Q: What does r2SCAN give for Rh5Cu (P4/mmm)?
A: The atomic volume is 13 Å^3/atom.

Task: estimate the N12-SX result for ordered Cs₀.₅Rb₀.₅VN₂ (F4̄3m).
Answer: calculated Eg 1.3 eV

Task: estimate the PBEsol result for CuAu₄Sn (C2/m) (remark: doubtful: the cell and its end members may not have kept one structure).
Answer: mixing energy relative to Cu₅Sn and Au₅Sn in the C2/m structure -18.54 meV/atom

Task: estimate the PBEsol result for RbYTe₂ (P3̄m1).
Answer: ΔEf -1.4 eV per atom

Task: estimate the PBEsol result for Sc₂GaN₃ (C2/c).
Answer: lowest optical phonon frequency at Γ (imaginary shown as negative) 98.40 1/cm

Task: estimate the HSE03 result for CaHg₂Zn₂Se₅ (I4̄m2).
Answer: calculated Eg 1.2 eV

Q: What does HSE06 give for CsAlSeS (Ama2) (+0.5% uniaxial strain along [001])?
A: The atomic volume is 37 Å^3/atom.

Q: What does PBEsol give for Hf5Pt3 (P-4m2)?
A: The density of states within about 0.2 eV of the Fermi energy is 0.704 states/eV per atom, the Hill shear modulus is 71.75 GPa, the VRH Young's modulus is 189.2 GPa, the elastic tensor component C11 is 291.8 GPa, the elastic tensor component C12 is 103.0 GPa and the elastic tensor component C13 is 104.2 GPa.

Task: estimate the PBEsol result for MgHfF₆ (C2/m).
Answer: bulk modulus 62 GPa

Q: What does PBEsol give for PbSnSTe (P21/m)?
A: The bulk modulus is 49 GPa.

Q: What does r²SCAN+D3(BJ) give for CdI2-type SiS₂ (P3̄m1) (+0.5% uniaxial strain along [11-20])?
A: The atomic volume is 18 Å^3/atom.
When unstrained SiS2 (I-42d) is measured, the volume is 21.34 Å³/atom (diffraction).

Q: What does mBEEF give for Nb₅Mo₃ (P4/mmm)?
A: The density of states within about 0.2 eV of the Fermi energy is 0.711 states/eV per atom.

Task: estimate the r2SCAN result for BaSr₂Al₃Sn₃H₃ (R3).
Answer: mass per unit volume 4.498 g/cm3, nearest-neighbor distance averaged over all atoms 2.198 Å, a 7.845 Å, c lattice constant 15.64 Å and mean radius of the first coordination shell around the aluminum site 1.720 Å

Q: What does r2SCAN give for AuCu5 (P-62m)?
A: The density of states within about 0.2 eV of the Fermi energy is 0.299 states/eV per atom.

Q: What does MS2 give for ZrAl₂Ge (I4/mmm)?
A: The density of states within about 0.2 eV of the Fermi energy is 0.407 states/eV per atom and the average electron speed at the Fermi level is 5.145 10⁵ m/s.

Q: What does HSE06 give for BaAlCu₂ (R3m)?
A: The calculated Eg is 0.0 eV.